Simulation summary

* CdI2-type HfSe₂: HSE06 calculated largest energy gap near the Fermi level 1.180 eV, calculated occupied-unoccupied gap 1.180 eV [experiment: band gap = 1.13 eV (1T octahedral layered)]
* InGaS₃ (indium gallium sulfide) [P6₁], neutral S vacancy defect (site 2 of 3), 30-site supercell: PBEsol+D3(BJ) calculated largest energy gap near the Fermi level 1.735 eV, calculated occupied-unoccupied gap 1.735 eV [experiment: undoped InGaS3 (P61): band gap = 2.73 eV (imaging spectroscopic ellipsometry)]
* wolframite-type ScTaO4 [P2/c], Lu substituting for Ta, 25% Lu: DD-RSH-CAM calculated largest energy gap near the Fermi level 3.353 eV, calculated occupied-unoccupied gap 2.936 eV, total spin magnetic moment of the cell 2 Bohr magnetons, maximum atom-resolved spin moment 0.829 Bohr magnetons
* B₄PAs₂Sb [R3m], neutral As vacancy defect (site 1 of 2), 32-site supercell: HSEsol (remark: doubtful: the cell, or its vacuum, may be too small for this result) calculated largest energy gap near the Fermi level 1.355 eV, calculated occupied-unoccupied gap 1.355 eV, maximum atom-resolved spin moment 0.341 Bohr magnetons
* Zn₃AsCl₃ [Pm], neutral As-on-Cl antisite (site 3 of 3), 28-site supercell: r²SCAN+rVV10 (remark: doubtful: the moment doesn't fit the electron count, so bands are partly filled on this k-mesh) calculated largest energy gap near the Fermi level 0.732 eV, calculated occupied-unoccupied gap 0.000 eV
* BaPdTe [P63/mmc]: HSEsol calculated largest energy gap near the Fermi level 0.611 eV, calculated occupied-unoccupied gap 0.611 eV
* CuTi₂O₅ (copper titanium oxide) [C2/c], neutral Cu vacancy defect, 32-site supercell: HISS (remark: doubtful) calculated largest energy gap near the Fermi level 0.979 eV
* Ca5CoO6 [C2/m], neutral Ca interstitial, 36-atom cell: PBEsol calculated largest energy gap near the Fermi level 0.591 eV, calculated occupied-unoccupied gap 0.000 eV
* ordered Mg₀.₃₇₅Zn₀.₆₂₅O [R3m], neutral Zn vacancy defect (site 4 of 5), 48-site supercell: optB86b-vdW (remark: doubtful: the moment doesn't fit the electron count, so bands are partly filled on this k-mesh) calculated largest energy gap near the Fermi level 1.208 eV, calculated occupied-unoccupied gap 0.000 eV
* ordered W₀.₇₅Mo₀.₂₅S₀.₅Se₁.₅ [P-6m2], neutral interstitial S, 36-site supercell: rVV10 calculated largest energy gap near the Fermi level 0.395 eV, calculated occupied-unoccupied gap 0.395 eV
* Mg₂OS [Pmmn]: HSE06 calculated largest energy gap near the Fermi level 4.377 eV, calculated occupied-unoccupied gap 4.377 eV
* SnK₂TeO₆ [R3], neutral O vacancy defect (site 2 of 2), 30-site supercell: PBEsol calculated largest energy gap near the Fermi level 1.884 eV, calculated occupied-unoccupied gap 1.884 eV
* Zn3Ga2Se6 [R3], Li substituting for Zn, 1 in 9: HSE06 calculated largest energy gap near the Fermi level 2.106 eV, calculated occupied-unoccupied gap 0.000 eV
* Rb₂ThPbS₄ (rubidium thorium lead sulfide) [P2/m]: HSE06 calculated largest energy gap near the Fermi level 2.615 eV, calculated occupied-unoccupied gap 2.615 eV
* RbBC₄N₄ [I4₁/a], Si-on-B substitution, 1/4 substitution: DD-r²SCANH calculated largest energy gap near the Fermi level 4.816 eV, calculated occupied-unoccupied gap 4.191 eV, total spin magnetic moment of the cell 1 Bohr magnetons, maximum atom-resolved spin moment 0.143 Bohr magnetons
* LaCoC₂ (lanthanum cobalt carbide) [Cc]: HSE06 calculated largest energy gap near the Fermi level 0.362 eV, calculated occupied-unoccupied gap 0.362 eV
* thortveitite-type In₂Ge₂O₇: HSE06 calculated largest energy gap near the Fermi level 3.867 eV, calculated occupied-unoccupied gap 3.867 eV [experiment: band gap = 4.43 eV]
* TaNbO₅ (tantalum niobium oxide) [C2], neutral Nb vacancy defect, 28-site supercell: GW (G₀W₀@r²SCAN) calculated largest energy gap near the Fermi level 3.717 eV, calculated occupied-unoccupied gap 3.717 eV
* wurtzite-stannite ZnCu₂GeS₄, vanadium-on-Zn substitution, 1/4 substitution: DSH calculated largest energy gap near the Fermi level 2.044 eV, calculated occupied-unoccupied gap 2.044 eV, total spin magnetic moment of the cell 3 Bohr magnetons, maximum atom-resolved spin moment 2.553 Bohr magnetons [experiment: undoped ZnCu2GeS4 (Pmn21): band gap = 2.02 eV (300 K, polarized absorption)]
* Cu₃PSe₄ [I-42m], Sn-on-P substitution, 1/5 substitution: HSE06 calculated largest energy gap near the Fermi level 0.812 eV, calculated occupied-unoccupied gap 0.000 eV [experiment: undoped Cu3PSe4 (Pmn21): band gap = 1.4 eV (powder, 295 K, diffuse reflectance)]
* ScGeTaO₆ [P4₂nm]: r²SCAN+rVV10 calculated largest energy gap near the Fermi level 2.893 eV, calculated occupied-unoccupied gap 2.893 eV
* Cs₂GeSe₄ [P-1]: DD-RSH-CAM calculated largest energy gap near the Fermi level 3.544 eV, calculated occupied-unoccupied gap 3.544 eV
* Pb₆SeTe₅ [Pmmm], Sb-on-Te substitution (site 3 of 3), 1/10 substitution: HSE06 calculated largest energy gap near the Fermi level 0.663 eV, calculated occupied-unoccupied gap 0.000 eV
* SiO2 [P1], Br substituting for O (site 3 of 8), 1 in 32: r²SCANh (remark: doubtful) calculated largest energy gap near the Fermi level 3.334 eV [experiment: undoped SiO2 (amorphous): band gap = 8.9 eV (approximate)]
* ordered Sn₀.₇₅Ge₀.₂₅S₀.₇₅Se₁.₂₅ [Pm], Ga-on-Sn substitution (next to 2 S and 4 Se), 1/6 substitution: HSE06+D3(BJ) (remark: doubtful) calculated largest energy gap near the Fermi level 0.801 eV
* Ag₂PtF₆ (silver platinum fluoride) [R-3]: DD-r²SCANH calculated largest energy gap near the Fermi level 5.362 eV, calculated occupied-unoccupied gap 5.362 eV
* In4TeS3 [Pm]: DD-RSH-CAM calculated largest energy gap near the Fermi level 1.843 eV, calculated occupied-unoccupied gap 1.843 eV
* CdZn3S4 [R3m], neutral S vacancy (site 1 of 4), 32-atom cell: PBEsol calculated largest energy gap near the Fermi level 1.573 eV, calculated occupied-unoccupied gap 1.573 eV [experiment: Cd0.25Zn0.75S (alloy, P63mc): band gap = 3.2 eV (film, optical absorption)]
* ordered Hf₀.₅Ti₀.₅GeO₄ [P2], Si-on-Ge substitution (site 1 of 2), 1/8 substitution: r2SCAN calculated largest energy gap near the Fermi level 3.068 eV, calculated occupied-unoccupied gap 3.068 eV
* CaSc2O4 [I41/amd], S substituting for O, 1 in 16: vdW-DF2 calculated largest energy gap near the Fermi level 2.983 eV, calculated occupied-unoccupied gap 2.983 eV
* KP2BiSe6 [P21], Sn substituting for Bi, 1 in 4: LDA calculated largest energy gap near the Fermi level 1.484 eV, calculated occupied-unoccupied gap 0.123 eV
* AlIn₂As₂Sb [I-4m2]: HSE06 calculated largest energy gap near the Fermi level 0.713 eV, calculated occupied-unoccupied gap 0.713 eV